First-principles data

Q: What does DFT-PBE give for PtPd2Li2SN8 in C2/m, #12?
A: The calculated electronic band gap is 0.00 eV.

Task: estimate the DFT-PBE result for tetragonal perovskite TiBaO3.
Answer: V/N 13.5 Å³ per atom
When it is measured, the volume is 12.86 Å³/atom (diffraction).

Task: estimate the RPBE result for AuIn2Sb3 in Cm, #8 (Cm ordering) (remark: doubtful: it includes the strain energy of another functional's geometry).
Answer: enthalpy of formation 0.07 eV/atom

Task: estimate the PET-OMat-S (machine-learned potential) result for a sheet of GeSe (+1.5% biaxial strain in its plane).
Answer: energy relative to the unstrained structure 2.778 meV/atom and mean in-plane 2D stress (positive = tensile) 0.664 N/m

Task: estimate the DFT-r2SCAN result for AlScY2Ba4Se10 in Cm, #8.
Answer: average electron effective mass 0.50 m_e

Task: estimate the PBE+D3(BJ) result for ordered WSe1.5S0.5 in Cm, #8 (-1.5% (100) biaxial strain) (remark: doubtful).
Answer: average electron effective mass 0.44 m_e

Q: What does HSE06@PBE give for GeSi5 in Pm, #6 (+3.6% [010]/[001] shear strain)?
A: The calculated electronic band gap is 0.80 eV.

Q: What does DFT-PBE give for SnSi5C6 in P3m1, #156 (-2.4% (0001) biaxial strain)?
A: The average electron effective mass is 0.58 m_e.

Task: estimate the DFT (LDA) result for ordered ScVGe0.5Si0.5 in P4mm, #99 (uniaxial strain ε = +2% along [100]).
Answer: density of states N(E) averaged over approximately EF ± 0.2 eV 1.085 states/eV per atom and maximum spin magnetic moment on a single atom 0.000 Bohr magnetons

Task: estimate the MACE-MPA-0 (machine-learned potential) result for ZrAl2MgO6 in R32, #155.
Answer: V/N 9.7 Å³ per atom

Q: What does rev-vdW-DF2 give for ordered PbS0.25Se0.75 in Pm, #6 (2 GPa)?
A: The theoretical density is 8.244 g/cc, the average distance from each atom to its closest neighbor is 3.001 Å and the ⟨d⟩ from the Pb site to its 3 NNs is 3.012 Å.

Task: estimate the PET-OMAD-S (machine-learned potential) result for WHf3O8 in P-4m2, #115 (remark: without LO-TO splitting).
Answer: maximum zone-center phonon frequency (no LO-TO splitting) 658 cm-1